First-principles data

Calculations on FeCoNi (space group #25) with EAM (force field) (remark: without LO-TO splitting) yield a highest-frequency Γ mode without LO–TO splitting of 306 1/cm.

Calculations on ZnCdGaAl₃O₈ (space group #160) with r2SCAN (remark: without LO-TO splitting) yield a highest-frequency Γ mode without LO–TO splitting of 820 1/cm.

Calculations on K₂SbNbO₆ (space group #6) with PBEsol (remark: doubtful: it relaxed to a cell whose proportions differ from the given one's by over 8%; without LO-TO splitting) yield a highest-frequency Γ mode without LO–TO splitting of 794 1/cm.

With r2SCAN, we obtain for Al₂AsSb (space group #156) (remark: without LO-TO splitting) a highest-frequency Γ mode without LO–TO splitting of 365 1/cm.

Calculations on 2H-Si (under biaxial strain of +1% in the (101̄0) plane) with PBE (remark: without LO-TO splitting) yield a highest-frequency Γ mode without LO–TO splitting of 493 1/cm. Experiment gives unstrained Si (4-layer polytype, P63/mmc) a highest zone-centre phonon of 516 cm⁻¹ (powder, Raman at room temperature).

With PBE, we obtain for Al₄P₃As (space group #115) (under biaxial strain of +2.25% in the (001) plane) (remark: without LO-TO splitting) a highest-frequency Γ mode without LO–TO splitting of 433 1/cm.

With GFN1-xTB (tight binding), we obtain for cubic GaP (remark: without LO-TO splitting) a highest-frequency Γ mode without LO–TO splitting of 300 1/cm. Experimentally, it has a highest zone-centre phonon of 367 cm⁻¹ (zinc blende, Raman spectroscopy).

With PBEsol, we obtain for CuPbAs (space group P42/mmc) (remark: without LO-TO splitting) a highest-frequency Γ mode without LO–TO splitting of 351 1/cm.

Calculations on an atomically thin sheet of Bi₂Se₂Te (under an in-plane biaxial strain of +1.6%) with PBEsol (remark: without LO-TO splitting) yield a highest-frequency Γ mode without LO–TO splitting of 168 1/cm.

With PET-MAD-S 1.6 (machine-learned potential), we obtain for BiGaN₂ (space group #123) (remark: without LO-TO splitting) a highest-frequency Γ mode without LO–TO splitting of 284 1/cm.

With PET-OMat-S (machine-learned potential), we obtain for B2 NiAl (space group Pm-3m) (-0.8% biaxial strain in the (111) plane) (remark: without LO-TO splitting) a highest-frequency Γ mode without LO–TO splitting of 306 1/cm.

With PET-MAD-S 1.6 (machine-learned potential), we obtain for rock salt YSe (remark: without LO-TO splitting) a highest-frequency Γ mode without LO–TO splitting of 203 1/cm.

With LDA, we obtain for wurtzite H₄NF (under biaxial strain of -0.5% in the (0001) plane) (remark: without LO-TO splitting) a highest-frequency Γ mode without LO–TO splitting of 3062 1/cm. As measured, unstrained H4NF (P63mc) has a highest zone-centre phonon of 2876 cm⁻¹ (powder, Raman spectroscopy).

With rev-vdW-DF2, we obtain for rock-salt YSb (space group Fm-3m) (remark: without LO-TO splitting) a highest-frequency Γ mode without LO–TO splitting of 162 1/cm.

With SevenNet-l3i5 (machine-learned potential), we obtain for B2 TiRu (remark: without LO-TO splitting) a highest-frequency Γ mode without LO–TO splitting of 153 1/cm.

Calculations on HgZn₂STe₂ (space group #156) with r2SCAN (remark: without LO-TO splitting) yield a highest-frequency Γ mode without LO–TO splitting of 302 1/cm.

Calculations on an atomically thin sheet of CdCl₂ with PBE (remark: without LO-TO splitting) yield a highest-frequency Γ mode without LO–TO splitting of 227 1/cm.

With PET-OMat-S (machine-learned potential), we obtain for TaPb₂CGe₂ (space group #156) (remark: without LO-TO splitting) a highest-frequency Γ mode without LO–TO splitting of 741 1/cm.

Calculations on La₂Rh₂Li (space group #127) with PET-OMAD-S (machine-learned potential) (remark: without LO-TO splitting) yield a highest-frequency Γ mode without LO–TO splitting of 294 1/cm.

Calculations on CuAu-I ordered InGaAs2 (space group P-4m2) (-0.8% biaxial strain in the (001) plane) with LDA (remark: without LO-TO splitting) yield a highest-frequency Γ mode without LO–TO splitting of 249 1/cm.

With LDA, we obtain for VSi (space group Cmmm) (remark: without LO-TO splitting) a highest-frequency Γ mode without LO–TO splitting of 439 1/cm.

Calculations on CsCl-type PdLi with r2SCAN (remark: without LO-TO splitting) yield a highest-frequency Γ mode without LO–TO splitting of 383 1/cm.

With LDA, we obtain for TlCaF₃ (space group #221) (using the CsCaF₃ cell parameters) (remark: without LO-TO splitting) a highest-frequency Γ mode without LO–TO splitting of 417 1/cm.

Calculations on WC-type NbN (space group P-6m2) (-1.6% biaxial strain in the (0001) plane) with PBE (remark: without LO-TO splitting) yield a highest-frequency Γ mode without LO–TO splitting of 537 1/cm.

With PET-OMAD-S (machine-learned potential), we obtain for Mg₂GaVP₄ (space group #82) (under biaxial strain of -1% in the (100) plane) (remark: without LO-TO splitting) a highest-frequency Γ mode without LO–TO splitting of 424 1/cm.

Calculations on BiRuO₃ (space group #161) with PBEsol (remark: without LO-TO splitting) yield a highest-frequency Γ mode without LO–TO splitting of 557 1/cm.

With PBE, we obtain for B₂NP (space group #160) (under biaxial strain of +0.75% in the (0001) plane) (remark: without LO-TO splitting) a highest-frequency Γ mode without LO–TO splitting of 966 1/cm.

Calculations on wurtzite AlP (space group P63mc) with PBEsol (remark: without LO-TO splitting) yield a highest-frequency Γ mode without LO–TO splitting of 434 1/cm.

With PET-MAD-S 1.6 (machine-learned potential), we obtain for LaYO₃ (space group #156) (under biaxial strain of +1% in the (0001) plane) (remark: without LO-TO splitting) a highest-frequency Γ mode without LO–TO splitting of 483 1/cm.

Calculations on SrPbZr2O6 (space group Pmm2) with MACE-MPA-0 (machine-learned potential) (remark: without LO-TO splitting) yield a highest-frequency Γ mode without LO–TO splitting of 719 1/cm.

Calculations on Al₂O₃ (space group #148) with PBEsol (remark: without LO-TO splitting) yield a highest-frequency Γ mode without LO–TO splitting of 727 1/cm. In experiments on Al2O3 (corundum, R-3c), the highest zone-centre phonon is 751 cm⁻¹ (ceramic, Raman backscattering).

Calculations on WPt (space group #129) with LDA (remark: without LO-TO splitting) yield a highest-frequency Γ mode without LO–TO splitting of 219 1/cm.